* wurtzite MgO (space group P63mc): PBEsol incompressibility 114 GPa [expt.: MgO (Fm-3m): bulk modulus 159.9 GPa (isothermal, acoustic)]
* Cu3Pt (space group Fm-3m): EAM (force field) volume per atom 12.0 Å^3/atom
* Li3As (space group Fm-3m, #225): PBE electron band mass 0.41 m_e
* D022 TaAl3 (space group I4/mmm, #139): PET-OMat-S (machine-learned potential) incompressibility 130 GPa
* Y2SeS (space group P4/mmm, #123): PBEsol longitudinal acoustic velocity (polycrystalline average) 5.192 km/s, transverse sound velocity vt of the polycrystalline aggregate 2.704 km/s, Debye temperature from elastic constants 323.1 K
* Sn3SiO8 (space group Immm, #71): PET-OMAD-S (machine-learned potential) volume per atom 11.1 Å^3/atom
* TiNbC2 (space group P4/nmm, #129), m/n superlattice, m = 2, n = 2: PBE average DOS within approximately ±0.4 eV of the Fermi level 0.304 states/eV per atom
* cubic BaSnO3 (space group Pm-3m, #221), 10 GPa: r2SCAN+D3(BJ) electron band mass 0.23 m_e [expt.: BaSnO3 (cubic perovskite, Pm-3m): electron mass 0.19 m_e (film, 1.6e+19 carriers per cm³, at or below this carrier density)]
* AlBNP (space group R3m, #160): PBE+D3(BJ) GH 120.5 GPa, VRH-averaged elastic modulus E 293.1 GPa, C11 380.5 GPa, C12 77.52 GPa, C13 56.86 GPa
* MoWC2 (space group P-6m2): SevenNet-l3i5 (machine-learned potential) volume per atom 10.5 Å^3/atom
* alpha-MgH2, shear strain of +6.75% between the [001] and [100] directions: PBEsol on HSE06 bands + SOC orientation-averaged electron mobility at 300 K 95.67 cm2/V·s
* GaAlP2 (space group P3m1, #156): PBEsol transverse sound velocity vt of the polycrystalline aggregate 3.836 km/s, Debye temperature from elastic constants 465.6 K
* ferroelectric LiNbO3 (space group R3c, #161): PET-OMAD-S (machine-learned potential) C44 60.82 GPa, Hill-averaged Poisson ratio 0.243, longitudinal acoustic velocity (polycrystalline average) 6.565 km/s, transverse sound velocity vt of the polycrystalline aggregate 3.825 km/s, Debye temperature from elastic constants 576.6 K [expt.: C44 60 GPa (single crystal), Poisson's ratio 0.258 (trigonal, single crystal, 293 K, Hill average of single-crystal constants, adiabatic, resonance), longitudinal speed of sound 7.4 km/s, transverse speed of sound 3600 m/s (single crystal, quasi-shear wave, about 5 deg from Z axis in Y-Z plane), Debye temperature 571 K (single crystal, from elastic constants, niobium-rich crystal, from measured elastic constants)]
* rock-salt BaS (space group Fm-3m, #225): r2SCAN theoretical band gap 2.52 eV [expt.: band gap 3.8 eV (rock salt)]
* rock-salt SnSe (space group Fm-3m, #225): LDA volume per atom 25.7 Å^3/atom [expt.: volume 27.27 Å³/atom (diffraction)]
* InB3N4 (space group P-43m, #215): r2SCAN electron band mass 0.82 m_e
* CsLuS2 (space group R-3m, #166): PBE volume per atom 28.3 Å^3/atom
* hcp Ru (space group P63/mmc): PBEsol incompressibility 350 GPa [expt.: bulk modulus 321 GPa]
* MgZnO2 (space group P4/mmm, #123), +0.8% (110) biaxial strain: PBEsol energy difference ΔE with respect to the unstrained lattice 0.991 meV atom⁻¹, ⟨σ∥⟩ (tension positive) 2.227 GPa
* D022 NbAl3 (space group I4/mmm), at 15 GPa: r2SCAN (remark: doubtful) average DOS within approximately ±0.2 eV of the Fermi level 0.101 states/eV per atom
* Ga2AlNAs2 (space group I-4m2), +2% biaxial strain in the (001) plane: PBEsol lattice parameter a 3.819 angstrom, c 15.42 angstrom, crystallographic density Dx 4.878 g cm⁻³, mean nearest-neighbour distance 2.263 angstrom, shortest Al nearest-neighbour distance 2.411 angstrom, maximum distance from Al to its first-shell neighbors 2.411 angstrom
* Mg6CdIn (space group P-6m2, #187): LDA average DOS within approximately ±0.4 eV of the Fermi level 0.384 states/eV per atom
* HfNbTiN3 (space group I4mm, #107): PET-OMat-S (machine-learned potential) volume per atom 10.9 Å^3/atom
* Li3Sb (space group Fm-3m), +1.6% uniaxial strain along [110]: PBEsol volume per atom 17.2 Å^3/atom [expt.: unstrained Li3Sb (Fm-3m): volume 17.64 Å³/atom (diffraction)]
* TiSi2C3 (space group P3m1, #156), +1.5% (0001) biaxial strain: GW (G0W0@PBE) theoretical Eg^dir 1.912 eV
* NiTe (space group P63/mmc, #194), constrained to the PdTe lattice: PW91 magnetic moment 0.00 μB/atom
* A15 V3Sn (space group Pm-3n): PBEsol (remark: without LO-TO splitting) top zone-centre optical mode 264 cm^-1
* alpha-Hf, +2% (0001) biaxial strain: r2SCAN in-plane ρ0 × λ (⊥ c) 14.38 10⁻¹⁶ Ω m², c-axis resistivity–mean free path product 13.14 10⁻¹⁶ Ω m², energy difference ΔE with respect to the unstrained lattice 11.81 meV atom⁻¹, ⟨σ∥⟩ (tension positive) 4.185 GPa
* zinc-blende SiGe, -1% (001) biaxial strain: GFN1-xTB (tight binding) (remark: doubtful: the gap is so narrow that the bands may be inverted) directionally averaged hole effective mass (harmonic mean) 0.212 m_e
* BN (space group Fmm2, #42): HSE06 theoretical band gap 4.72 eV [expt.: BN (phase not stated): band gap 6.0 eV (indirect)]
* InB2N2P (space group P3m1, #156): r2SCAN directionally averaged hole effective mass (harmonic mean) 0.320 m_e
* fluorite-type LuH2: PET-OMAD-S (machine-learned potential) GH 98.33 GPa, VRH-averaged elastic modulus E 226.9 GPa, C11 236.4 GPa, C12 45.66 GPa, C44 100.3 GPa, Hill-averaged Poisson ratio 0.154